compound & symmetry & system & experiment & functional & result \\
\hline
Ga3Al2PAs4 & R3m & - & - & DFT-HSE06 & length of lattice vector a 3.987 Å; unit-cell edge length c 48.85 Å; ρ 4.398 g cm⁻³; mean nearest-neighbour distance 2.429 Å; minimum first-shell coordination distance d_min of Al 2.446 Å; first-shell Al bond distance (max.) 2.461 Å \\
ScAl2N3 & No. 119 & at 2.5 GPa & - & DFT-r2SCAN & length of lattice vector a 3.187 Å; unit-cell edge length c 13.64 Å; ρ 3.378 g cm⁻³; mean nearest-neighbour distance 1.933 Å; minimum first-shell coordination distance d_min of Sc 2.067 Å; first-shell Sc bond distance (max.) 2.067 Å \\
Pb2SnS2Te & No. 164 & +1.2% uniaxial strain along [0001] & - & DFT-HSE06 & length of lattice vector a 4.292 Å; unit-cell edge length c 10.69 Å; ρ 7.062 g cm⁻³; mean nearest-neighbour distance 3.012 Å; minimum first-shell coordination distance d_min of Te 3.213 Å; first-shell Te bond distance (max.) 3.213 Å \\
CdHg6Te7 & No. 160 & - & - & DFT-r2SCAN & length of lattice vector a 4.649 Å; unit-cell edge length c 79.59 Å; ρ 7.388 g cm⁻³; mean nearest-neighbour distance 2.844 Å \\
WMoPt4 & No. 123 & +0.8% uniaxial strain along [001] & - & DFT-r2SCAN & length of lattice vector a 2.752 Å; unit-cell edge length c 12.13 Å; ρ 19.17 g cm⁻³; mean nearest-neighbour distance 2.742 Å; minimum first-shell coordination distance d_min of W 2.742 Å; first-shell W bond distance (max.) 2.752 Å \\
ZnHfO3 & No. 62 & - & - & DFT-r2SCAN & length of lattice vector a 5.399 Å; b-axis length 7.862 Å; unit-cell edge length c 5.320 Å; ρ 8.586 g cm⁻³; mean nearest-neighbour distance 2.018 Å; mean interatomic distance between hafnium and its 6 nearest neighbouring atoms 2.089 Å \\
LiOsF6 & No. 148 & - & a = 5.106, c = 13.611 Å (299 K, synchrotron powder XRD) & DFT-HSE06 & length of lattice vector a 5.352 Å; unit-cell edge length c 13.58 Å; ρ 4.602 g cm⁻³; mean nearest-neighbour distance 1.898 Å \\
OsGa3 & No. 136 & -1.2% biaxial strain in the (001) plane & - & DFT-r2SCAN & length of lattice vector a 6.406 Å; unit-cell edge length c 6.872 Å; ρ 9.409 g cm⁻³; mean nearest-neighbour distance 2.438 Å; minimum first-shell coordination distance d_min of Os 2.404 Å; first-shell Os bond distance (max.) 2.918 Å \\
RhPtNiAl3 & No. 156 & -3% biaxial strain in the (0001) plane & - & DFT-r2SCAN & length of lattice vector a 4.077 Å; unit-cell edge length c 5.320 Å; ρ 9.492 g cm⁻³; mean nearest-neighbour distance 2.501 Å; minimum first-shell coordination distance d_min of Rh 2.506 Å; first-shell Rh bond distance (max.) 2.962 Å \\
Ba4As2HBr & No. 166 & +1.5% biaxial strain in the (0001) plane & - & DFT-r2SCAN & length of lattice vector a 4.828 Å; unit-cell edge length c 42.33 Å; ρ 4.547 g cm⁻³; mean nearest-neighbour distance 3.257 Å; minimum first-shell coordination distance d_min of Br 3.551 Å; first-shell Br bond distance (max.) 3.551 Å \\
RbScS2 & No. 194 & - & - & DFT-r2SCAN & length of lattice vector a 3.847 Å; unit-cell edge length c 15.17 Å; ρ 3.323 g cm⁻³; mean nearest-neighbour distance 2.784 Å \\
SrO2 & No. 15 & - & SrO2 (tetragonal, I4/mmm): density = 4.78 g/cm³ (298 K) & DFT-HSE06 & length of lattice vector a 7.145 Å; b-axis length 3.866 Å; unit-cell edge length c 7.430 Å; ρ 4.372 g cm⁻³; mean nearest-neighbour distance 1.826 Å; mean interatomic distance between strontium and its 8 nearest neighbouring atoms 2.558 Å \\
TiMoS3Se & No. 156 & +2.25% uniaxial strain along [11-20] & - & r2SCAN+D3(BJ) & length of lattice vector a 3.282 Å; unit-cell edge length c 12.25 Å; ρ 4.571 g cm⁻³; mean nearest-neighbour distance 2.431 Å; minimum first-shell coordination distance d_min of Ti 2.415 Å; first-shell Ti bond distance (max.) 2.435 Å \\
diamond-cubic Ge & Fd-3m & - & a = 5.658 Å (diamond, table headed low temperature), density = 5.36 g/cm³ (diamond, 293 K) & DFT-r2SCAN & length of lattice vector a 5.675 Å; ρ 5.280 g cm⁻³; mean nearest-neighbour distance 2.457 Å; mean interatomic distance between germanium and its 4 nearest neighbouring atoms 2.457 Å \\
Ga7AlP8 & No. 160 & - & - & DFT-r2SCAN & length of lattice vector a 3.858 Å; unit-cell edge length c 75.57 Å; ρ 3.901 g cm⁻³; mean nearest-neighbour distance 2.361 Å \\
TaNb6Pd & No. 200 & - & - & DFT-r2SCAN & length of lattice vector a 5.229 Å; ρ 9.809 g cm⁻³; mean nearest-neighbour distance 2.690 Å \\
GaAlP2 & P3m1 & +2% uniaxial strain along [11-20] & - & DFT-r2SCAN & length of lattice vector a 3.853 Å; unit-cell edge length c 6.326 Å; ρ 3.198 g cm⁻³; mean nearest-neighbour distance 2.364 Å; minimum first-shell coordination distance d_min of Ga 2.366 Å; first-shell Ga bond distance (max.) 2.382 Å \\
Al2B2PAs3 & Cm & - & - & DFT-r2SCAN & length of lattice vector a 13.37 Å; b-axis length 3.630 Å; unit-cell edge length c 6.432 Å; ρ 3.927 g cm⁻³; mean nearest-neighbour distance 2.164 Å; interaxial angle β in the conventional cell 116.2 degrees \\
CoNi8 & No. 139 & - & - & DFT-PBEsol & length of lattice vector a 7.349 Å; unit-cell edge length c 3.462 Å; ρ 9.389 g cm⁻³; mean nearest-neighbour distance 2.436 Å \\
CdZn3TeSSe2 & No. 38 & - & - & DFT-r2SCAN & length of lattice vector a 4.101 Å; b-axis length 8.287 Å; unit-cell edge length c 11.69 Å; ρ 5.234 g cm⁻³; mean nearest-neighbour distance 2.481 Å \\
CaGaAlSe2S2 & No. 4 & -1.6% biaxial strain in the (010) plane & - & DFT-r2SCAN & length of lattice vector a 6.859 Å; b-axis length 7.713 Å; unit-cell edge length c 6.865 Å; ρ 3.557 g cm⁻³; mean nearest-neighbour distance 2.366 Å; first-shell Ga bond distance (max.) 2.416 Å \\
chalcopyrite ZnSnP2 & No. 122 & - & a = 5.65, c = 11.3 Å (chalcopyrite, 298 K), density = 4.53 g/cm³ (chalcopyrite, from lattice constants) & DFT-r2SCAN & length of lattice vector a 5.650 Å; unit-cell edge length c 11.33 Å; ρ 4.519 g cm⁻³; mean nearest-neighbour distance 2.415 Å; mean interatomic distance between phosphorus and its 4 nearest neighbouring atoms 2.451 Å \\
L12 PdCu3 & - & at 1.5 GPa & PdCu3 (L1_2, Pm-3m) at ambient pressure: a = 3.65 Å & DFT-r2SCAN & length of lattice vector a 3.661 Å; ρ 10.05 g cm⁻³; mean nearest-neighbour distance 2.589 Å; minimum first-shell coordination distance d_min of Cu 2.589 Å; first-shell Cu bond distance (max.) 2.589 Å; (V − V0)/V0 -0.868 % \\
gamma-TiCu & - & +3% biaxial strain in the (110) plane & unstrained TiCu (amorphous): density = 6.25 g/cm³; unstrained TiCu (γ, B11, P4/nmm): a = 3.107, c = 5.919 Å & DFT-r2SCAN & length of lattice vector a 3.115 Å; unit-cell edge length c 6.038 Å; ρ 6.323 g cm⁻³; mean nearest-neighbour distance 2.560 Å; minimum first-shell coordination distance d_min of Cu 2.511 Å; first-shell Cu bond distance (max.) 2.792 Å \\